Bi2Sb2S2Te3Se [No. 8]
functional: rVV10
volume per atom: 31.0 Å³ per atom

CoFeO3 [R3c]
functional: PBEsol
volume per atom: 8.9 Å³ per atom

ZnIn2HfO6 [No. 146]
functional: rMS-RPBEl
volume per atom: 12.5 Å³ per atom

gamma′-TaCo3, (001) in-plane biaxial strain of +1.5%
functional: HSE06
volume per atom: 11.7 Å³ per atom
expt.: unstrained TaCo3 (Pm-3m): volume 12.36 Å³/atom (diffraction)

Ba3SSe2 [P-3m1]
functional: vdW-DF3-opt2
volume per atom: 34.7 Å³ per atom

YAgGe [No. 186]
functional: PBEsol
volume per atom: 20.4 Å³ per atom

La2S3 [No. 167]
functional: r2SCAN
volume per atom: 29.7 Å³ per atom
expt.: La2S3 (Pnma): volume 25.78 Å³/atom (diffraction)

Pb5Se4Te [No. 166]
functional: HISS
volume per atom: 30.1 Å³ per atom

GaGe2Sb [No. 122], at 6 GPa
functional: HSE06
volume per atom: 24.0 Å³ per atom

Mg3ZnO4 [No. 215]
functional: rigid-ion Morse (force field)
volume per atom: 12.0 Å³ per atom

Zn5S4Te [No. 160]
functional: r2SCAN+SOC
volume per atom: 21.2 Å³ per atom

WC-type HfS, (11-20) in-plane biaxial strain of -2.4%
functional: r2SCAN
volume per atom: 16.7 Å³ per atom

chalcopyrite AgInSe2 [I-42d], -4.5% uniaxial strain along [110]
functional: HSE06
volume per atom: 27.9 Å³ per atom
expt.: unstrained AgInSe2 (I-42d): volume 27.27 Å³/atom (diffraction)

Hg4LaCd [No. 123]
functional: r2SCAN
remark: doubtful
volume per atom: 25.1 Å³ per atom

Zr4CP3 [No. 221]
functional: PBEsol
volume per atom: 16.7 Å³ per atom

MgZn3O4 [No. 215]
functional: PBEsol
volume per atom: 11.8 Å³ per atom

In7N3Sb4 [No. 146], at 4 GPa
functional: PET-OMAD-S (machine-learned potential)
volume per atom: 23.0 Å³ per atom

Nb6RhGa [Pm-3]
functional: HSE06
volume per atom: 16.9 Å³ per atom

diamond (C)
functional: AIREBO (force field)
volume per atom: 5.6 Å³ per atom
expt.: volume 5.67 Å³/atom (293 K, diffraction)

half-Heusler LiCdP [No. 216]
functional: r2SCAN+D3(BJ)
volume per atom: 18.5 Å³ per atom

wurtzite SiGe
functional: AM05
volume per atom: 21.7 Å³ per atom

CsRbNaP [No. 186]
functional: vdW-DF3-opt2
volume per atom: 35.2 Å³ per atom

HfFe2Pd9 [No. 164]
functional: r2SCAN
remark: not the ground state
volume per atom: 14.9 Å³ per atom

Y2PtAu [Fm-3m]
functional: LDA
volume per atom: 20.8 Å³ per atom